First-principles data

1. TaSn3S7Te (P3m1): r2SCAN+D3(BJ) volume 22.6 Å³/atom
2. HfRhCuZn (I-4m2): PET-OMat-S (machine-learned potential) volume 15.2 Å³/atom
3. Hg3Bi2S2Cl8 (C2/m), +0.8% biaxial strain in the (100) plane: r2SCAN+D3(BJ) volume 26.9 Å³/atom; vs observed: unstrained Hg3Bi2S2Cl8 (C2/m): volume 26.40 Å³/atom (293 K, diffraction)
4. Si3Ge5O16 (P1): TPSS volume 13.2 Å³/atom
5. Sc2VAsO8 (Amm2): r2SCAN meta-GGA volume 13.0 Å³/atom
6. GeTiO3 (P4mm): SevenNet-l3i5 (machine-learned potential) volume 13.6 Å³/atom
7. MgIr8 (I4/mmm): MACE-MPA-0 (machine-learned potential) volume 14.5 Å³/atom
8. Zr2Se3 (R-3): PET-MAD-S 1.6 (machine-learned potential) volume 23.9 Å³/atom
9. A15 V3Al: PET-MAD-S 1.6 (machine-learned potential) volume 13.7 Å³/atom
10. TaRu (P4/mmm), +1.5% uniaxial strain along [001]: SG4 volume 15.6 Å³/atom; vs observed: unstrained TaRu (P4/mmm): volume 15.79 Å³/atom (diffraction)
11. Zn2AuGaSe4 (I-42m): r2SCAN meta-GGA volume 23.6 Å³/atom
12. VIr7 (P-6m2): SevenNet-l3i5 (machine-learned potential) volume 14.3 Å³/atom
13. NbW2Al (I4/mmm): DFT (PBEsol) volume 15.8 Å³/atom
14. RbGeO (I4/mmm): r2SCAN meta-GGA volume 26.5 Å³/atom
15. C2N4O4Te3 (C2/c), -1.2% uniaxial strain along [010]: rVV10 volume 17.1 Å³/atom
16. Pd9Ni2Au (P4/mmm), at a pressure of 12 GPa: EAM (force field) volume 13.6 Å³/atom
17. ThCu2Sb2 (P-3m1), +0.75% equibiaxial strain in (0001): DFT (PBEsol) volume 22.9 Å³/atom
18. Mg3Zn2CdS3Se3 (Cm): MACE-MPA-0 (machine-learned potential) volume 24.5 Å³/atom
19. cubic perovskite SrTaO3 (Pm-3m), +4.5% equibiaxial strain in (110): DFT (PBEsol) volume 13.6 Å³/atom
20. PbSnCdSe3 (I4mm): PET-OMAD-S (machine-learned potential) volume 25.8 Å³/atom
21. BaScGeF (P4/nmm): r2SCAN meta-GGA volume 25.3 Å³/atom
22. Sr4Sn3O10 (I4/mmm), +0.8% biaxial strain in the (100) plane: MACE-MPA-0 (machine-learned potential) volume 14.6 Å³/atom
23. RbInP (C2/m): PET-MAD-S 1.6 (machine-learned potential) volume 29.1 Å³/atom
24. Pd4CuAgSn2 (P4/nmm): PET-OMat-S (machine-learned potential) volume 16.5 Å³/atom
25. D022 NbPd3 (I4/mmm): r2SCAN meta-GGA volume 15.3 Å³/atom; vs observed: volume 14.90 Å³/atom (diffraction)
26. W3S2Se2Te2 (P3m1), at a pressure of 1 GPa: PET-OMat-S+D3(BJ) (machine-learned potential) volume 20.6 Å³/atom
27. VNb (Pmm2): r2SCAN meta-GGA volume 15.7 Å³/atom
28. V4GaPb (P4/mmm): DFT-LDA volume 14.5 Å³/atom
29. TaW7 (C2/m), -1.6% [100] uniaxial strain: r2SCAN meta-GGA volume 16.0 Å³/atom
30. C4H5N3O5 (P-1), at a pressure of 2 GPa: rVV10 volume 8.7 Å³/atom; vs observed: C4H5N3O5 (P-1) at ambient pressure: volume 9.84 Å³/atom (170 K, diffraction)
31. Co2Se3 (P21/m), +1% uniaxial strain along [001]: PET-OMat-S (machine-learned potential) volume 17.5 Å³/atom
32. layered perovskite Ca3Ti2O7: PET-OMAD-S (machine-learned potential) volume 11.7 Å³/atom